Simulation summary

SiC4 in R3m, N substituting for C (site 8 of 8), 1 in 32; GGA-PBEsol (remark: doubtful); total magnetic moment per cell 0.050 μB; largest local magnetic moment (spin contribution) 0.003 μB
hexagonal GeO2, (0001) slab, 5.7 Å film; GGA-PBEsol; γ_surf 1.8 J/m²
Nb2MgPb2SrO9 in P-3m1; PW91; average electron effective mass 0.67 m₀
RuPd2NiGe2 in P-4m2; GGA-PBE; a 3.695 Å; c-axis lattice parameter 6.489 Å
Cd2SSe in R-3m; GGA-PBEsol; mean density of states in a window of roughly ±0.4 eV centred on E_F 0.291 states/eV per atom
Cd5S3SeTe in R3m; PBE+D3(BJ) (remark: doubtful: it includes the strain energy of another functional's geometry); formation energy per atom -0.6 eV per atom
AlTi in C2/m, (010) slab, 13.2 Å film; GGA-PBE; mean density of states in a window of roughly ±0.2 eV centred on E_F 0.740 states/eV per atom
orthorhombic RuB2, (100) slab, 10.0 Å film; r²SCAN; γ_surf 2.7 J/m²
Sn2CGe in P3m1; DFT-LDA; mean density of states in a window of roughly ±0.2 eV centred on E_F 0.195 states/eV per atom; mean carrier speed at the Fermi energy 4.090 10⁵ m/s
NbPS in Immm, neutral V(P), 30-atom cell; GGA-PBEsol (remark: doubtful); mean density of states in a window of roughly ±0.4 eV centred on E_F 0.507 states/eV per atom
Al2GaN3 in Cmc21; GGA-PBEsol; computed largest spacing between adjacent energy levels near the Fermi level 3.367 eV; computed energy gap between occupied and unoccupied states 3.367 eV; vs measured: Al2GaN3 (alloy, P63mc): band gap 4.87 eV (film, optical transmittance and reflectance)
hexagonal La2O3, (0001) slab, 6.2 Å film; MACE-MPA-0 (machine-learned potential); γ_surf 0.6 J/m²
Sn3GaHf5 in P63/mcm, Sc(Hf) (8-fold site), 1 in 20; r²SCAN+SOC; mean density of states in a window of roughly ±0.4 eV centred on E_F 0.537 states/eV per atom
AlInCTe in R3m; GGA-PBEsol; single-crystal elastic constant C13 23.61 GPa; single-crystal elastic constant C33 97.51 GPa; single-crystal elastic constant C44 14.86 GPa
W2VSi6 in Immm, (010) slab, 7.8 Å film; GGA-PBEsol; vacuum work function 4.4 eV
Mo2W2NbTa in Amm2; GGA-PBEsol; formation energy per atom -0.1 eV per atom
Cr3Si-type AlNb3; r²SCAN; a 5.178 Å; vs measured: a = 5.187 Å (A15, pressed powder fired in helium)
GaIn2AlTe4 in I222; GGA-PBE; formation energy per atom -0.2 eV per atom
stannite SnCdCu2S4 in I-42m; r²SCAN; computed largest spacing between adjacent energy levels near the Fermi level 0.472 eV; computed energy gap between occupied and unoccupied states 0.286 eV; vs measured: band gap 1.39 eV (tetragonal)
Ca2N in R-3m, (10-11) surface, 9.1 Å film; r²SCAN; vacuum work function 2.4 eV; vs measured: Ca2N (R-3m): work function 3.5 eV (photoemission)
Nb3Ta in Fm-3m; MACE-MPA-0 (machine-learned potential); volume per atom 18 A^3/atom
Ti3Cr2N5 in R-3m; vdW-DF2 (remark: not the ground state; doubtful: it includes the strain energy of another functional's geometry); formation energy per atom -1.4 eV per atom
anosovite-type Ta3N5; HSE06@PBE; computed energy gap 2.4 eV
HfZrSe3Te in P3m1, Sb substituting for Te, 1 in 4; DFT-LDA; mean density of states in a window of roughly ±0.4 eV centred on E_F 0.252 states/eV per atom
PtSe in P42/mmc, As(Se), 1 in 16; GGA-PBEsol; mean density of states in a window of roughly ±0.4 eV centred on E_F 0.421 states/eV per atom
AlGaP2 in R3m, neutral V(P) (next to 1 Al and 3 Ga), under +4.5% of biaxial strain in the (0001) plane ({111} on the underlying cubic axes), 28-atom cell; GGA-PBEsol; mean outward NN displacement Δr around the defect -0.063 Å; maximum host-atom displacement Δr_max 0.537 Å
Sr2FeH6 in Fm-3m, neutral Fe vacancy, 36-atom cell; GGA-PBEsol; total magnetic moment per cell 2 μB; largest local magnetic moment (spin contribution) 0.716 μB
ScAlO3 perovskite in Pnma, (001) surface, 7.5 Å film; GGA-PBE; CBM depth below vacuum 2.8 eV
AgCu2Sn in P21/m; r²SCAN; a 4.890 Å; cell length b 4.410 Å; c-axis lattice parameter 5.820 Å
CuPt-ordered Ga2AsSb in R3m; AM05; computed energy gap 0.0 eV; vs measured: GaAs0.5Sb0.5 (alloy, F-43m): band gap 0.81 eV
InSc2YN4 in I-4m2, (100) slab, 6.9 Å film; revTPSS; IP 3.6 eV
MoSTe, Sb(Te) in a sheet, 14.3% Sb; GGA-PBE (remark: doubtful); vacuum work function 5.6 eV